First-principles data

At the MACE-MPA-0 (machine-learned potential) level, SnTi₂CaO₆ (P4/mmm) shows an elastic modulus C44 of 84.55 GPa.
According to DFT-PBEsol, GePb₅C₅Sn (Cm) has an enthalpy of formation of 1.24 eV atom⁻¹.
According to DFT-PBE, LaFeO2S (P4/mmm) has a V/N of 14.5 Å³ per atom.
According to DFT (LDA), a sheet of Sn2SSe (remark: doubtful: the k-points may have missed a band edge, or a crossing of bands) has a CBM depth below vacuum of 3.47 eV.
At the CHGNet 0.3.0 (machine-learned potential) level, WZ AlAs (biaxial ε_∥ = +1%, (0001) plane) shows a strain energy per atom of 0.853 meV per atom and a direction-averaged in-plane stress σ_ip (positive for tension) of 0.493 GPa.
At the DFT-r2SCAN level, ZrTaC2 (P4/mmm) shows a V/N of 12.0 Å³ per atom.
At the DFT-PBEsol level, PtAu (Pm-3m) shows a density of states N(E) averaged over approximately E_F ± 0.2 eV of 0.764 states/eV per atom, an average Fermi velocity of 4.513 10⁵ m/s, a G_VRH of 33.97 GPa, a Hill-averaged Young's modulus of 97.01 GPa, a ΔE relative to the CuPt-type structure of 98.53 meV per atom and a ν_VRH of 0.428.
At the PW91 level, Mg₆S₃SeTe₂ (P3m1) shows a theoretical E_g of 1.50 eV.
According to PET-OMat-S (machine-learned potential), NbHf₃O₈ (Amm2) has a G_VRH of 64.76 GPa, a Hill-averaged Young's modulus of 172.4 GPa, a ν_VRH of 0.331, an isotropic aggregate V_P of 5.223 km s⁻¹, a polycrystalline shear wave velocity of 2.627 km s⁻¹ and a Θ_D (elastic) of 392.6 K.
At the DFT-PBEsol level, AlGaAg₂S₄ (I4̄) shows a V/N of 20.8 Å³ per atom.
According to DFT (LDA), GaInAlN3 (Imm2) (remark: doubtful: it includes the strain energy of another functional's geometry) has an enthalpy of formation of -0.55 eV atom⁻¹.
At the DFT-r2SCAN level, NiTiSi₄ (Amm2) (at 2 GPa) shows a V/N of 13.0 Å³ per atom.
At the MACE-MPA-0 (machine-learned potential) level, YNbO4 (Cmmm) shows a V/N of 13.8 Å³ per atom. When YNbO4 (C2/c) is measured, the volume is 12.36 Å³/atom (diffraction).
According to DFT-PBE, Sn₅Ge₃Si₂ (Cm) has an a-axis length of 14.40 Å, a lattice parameter b of 4.335 Å, a lattice parameter c of 10.64 Å, a crystallographic density D_x of 4.979 g/cm3, an average nearest-neighbour interatomic distance of 2.573 Å and a β (conventional cell) of 119.4 degrees.
According to DFT-r2SCAN, double perovskite MoNiSr₂O₆ (I4/m) (remark: not the ground state) has a V/N of 12.1 Å³ per atom. When it is measured, the volume is 12.16 Å³/atom (diffraction).
According to DFT-r2SCAN, WS2 (P63/mmc) (+2.4% biaxial strain in the (0001) plane, other dimensions held) has a theoretical E_g (direct) of 1.631 eV. As measured, unstrained WS2 (P63/mmc) has a smallest direct gap of 1.97 eV (spectroscopic ellipsometry).
According to DFT-PBEsol, Ga₂InN₃ (Cm) (biaxial ε_∥ = -2%, (001) plane) has a V/N of 12.4 Å³ per atom.
According to DFT-PBEsol, GaInO₃ (R3c) (biaxial ε_∥ = +2%, (101̄0) plane) has a theoretical E_g of 1.48 eV. As measured, unstrained GaInO3 (β-Ga2O3 type, C2/m) has a band gap of 3.3 eV (approximate).
At the HSEsol level, an isolated sheet of Ga₄Se₃S (in-plane strain: +1%, biaxial) (remark: doubtful: the step to a band edge, which was taken from another method's bands, may not hold here) shows a theoretical E_g of 2.81 eV.
According to DFT-PBEsol, AlInSc₂N₄ (R3m) (biaxial ε_∥ = +1%, (0001) plane) has a hole effective mass (harmonic mean over directions) of 0.608 m₀, a strain energy per atom of 3.102 meV per atom and a direction-averaged in-plane stress σ_ip (positive for tension) of 4.739 GPa.
According to DFT-PBEsol, B2 TlBr has an elastic modulus C44 of 10.48 GPa, a ν_VRH of 0.321, an isotropic aggregate V_P of 2.314 km s⁻¹, a polycrystalline shear wave velocity of 1.189 km s⁻¹ and a Θ_D (elastic) of 127.8 K. In experiments on it, the C44 is 7.48 GPa (single crystal, 300 K), the Poisson's ratio is 0.32, the longitudinal speed of sound is 2.142 km/s (CsCl type, single crystal, 298 K, Hill average of single-crystal constants, ultrasonic pulse), the transverse speed of sound is 1.096 km/s (CsCl type, single crystal, 298 K, Hill average of single-crystal constants, ultrasonic pulse) and the Debye temperature is 115 K (from elastic constants).
At the PBEsol+D3(BJ) level, Sr (Im-3m) (+1.6% biaxial strain in the (001) plane) shows a density of states N(E) averaged over approximately E_F ± 0.2 eV of 1.150 states/eV per atom.
According to GFN1-xTB (tight binding), TiSi₃C₄ (Pmm2) (remark: without LO-TO splitting) has a top zone-centre optical mode of 1090 cm^-1.
At the PET-OMat-S (machine-learned potential) level, MnV (Pm3̄m) shows an enthalpy of formation of -0.31 eV atom⁻¹.
According to WC, rock salt SnTe (biaxial ε_∥ = -1%, (001) plane) has a strain energy per atom of 3.021 meV per atom and a direction-averaged in-plane stress σ_ip (positive for tension) of -1.542 GPa.
At the PET-MAD-S 1.6 (machine-learned potential) level, NbHfN₂ (C2) shows a V/N of 11.3 Å³ per atom.
At the DFT-PBE level, PdPtSi₂ (Pmn2₁) shows a density of states N(E) averaged over approximately E_F ± 0.2 eV of 0.242 states/eV per atom.
At the HSE06@PBE level, SnGeSi2O8 (P3m1) shows a theoretical E_g of 5.03 eV.
At the PBE+D3(BJ) level, WSnS₄ (P6̄m2) (at 1 GPa) shows an a-axis length of 3.348 Å, a lattice parameter c of 11.77 Å, a crystallographic density D_x of 6.259 g/cm3, an average nearest-neighbour interatomic distance of 2.495 Å and an average of the 6 shortest interatomic distances from the Sn site of 2.537 Å.
At the rSCAN level, ZnO (F4̄3m) shows a V/N of 11.8 Å³ per atom. In the lab, ZnO (P63mc) shows a volume of 11.90 Å³/atom (293 K, diffraction).
At the rev-vdW-DF2 level, ScBN₂ (R3m) shows a crystallographic density D_x of 3.491 g/cm3, an average nearest-neighbour interatomic distance of 1.706 Å, an a-axis length of 2.995 Å, a lattice parameter c of 15.39 Å and an average of the 3 shortest interatomic distances from the Sc site of 1.987 Å.
At the DFT-r2SCAN level, ZrC (P6₃mc) shows a crystallographic density D_x of 5.223 g/cm3, an average nearest-neighbour interatomic distance of 2.195 Å, an a-axis length of 3.631 Å, a lattice parameter c of 22.99 Å and an average of the 4 shortest interatomic distances from the Zr site of 2.202 Å. Experiment gives ZrC (Fm-3m) a density of 6.63 g/cm³ (298 K).